Calculated properties

Calculations on Al4SbAs3 [P-43m] with PBE yield a m_e* of 0.13 m₀. Calculations on Cu2S [P43212] (-1% uniaxial strain along [110]) with r2SCAN yield a m_e* of 0.28 m₀. Calculations on TiSiC2 [P3m1] ((0001) in-plane biaxial strain of +1.5%) with r²SCAN+rVV10 yield a m_e* of 0.29 m₀. With PBE, we obtain for the scandium aluminum nitride Sc2AlN3 [C2/c] (remark: doubtful) a m_e* of 0.31 m₀. With PBE+D3, we obtain for rhombohedral In2O3 a m_e* of 0.15 m₀. When In2O3 (Ia-3) is measured, the electron mass is 0.3 m_e (density-of-states). With r2SCAN, we obtain for the cesium thallium chloride CsTlCl3 [Fm-3m] a m_e* of 0.32 m₀. With GFN1-xTB (tight binding), we obtain for a sheet of tungsten molybdenum selenide WMoSe4 (biaxial strain ε_∥ = +3%) a m_e* of 0.51 m₀. With GLLB-SC, we obtain for α-Ga2O3 (uniaxially strained by -2% along [0001]) a m_e* of 0.28 m₀. In experiments on Ga2O3 (alpha (corundum, rhombohedral), R-3c), the electron mass is 0.297 m_e (film, in the basal plane, infrared ellipsometry). With PBEsol, we obtain for Na3Li3Cl4I2 [P2/m] a m_e* of 0.40 m₀. With PBEsol, we obtain for Zn2SnGeN4 [Pc] a m_e* of 0.09 m₀. With MS2, we obtain for SiF4 [I4/mmm] (P = 2 GPa) a m_e* of 0.59 m₀. With PBE+D3, we obtain for the cesium sodium gold chloride Cs2NaAuCl6 [I4/mmm] (P = 3 GPa) a m_e* of 1.03 m₀. With PBEsol+D3(BJ), we obtain for the calcium cadmium arsenide CaCd2As2 [P-3m1] a m_e* of 0.05 m₀. With r2SCAN, we obtain for the cadmium zinc selenide CdZnSe2 [P-4m2] ((001) in-plane biaxial strain of +3%) a m_e* of 0.11 m₀. With PBE, we obtain for the indium aluminum antimonide InAlSb2 [R3m] (+1.5% biaxial (0001) strain at constant perpendicular cell length) a m_e* of 0.03 m₀. With PBE, we obtain for the hafnium zirconium oxide Hf3ZrO8 [P-4m2] ((110) in-plane biaxial strain of +1.6%) a m_e* of 1.03 m₀.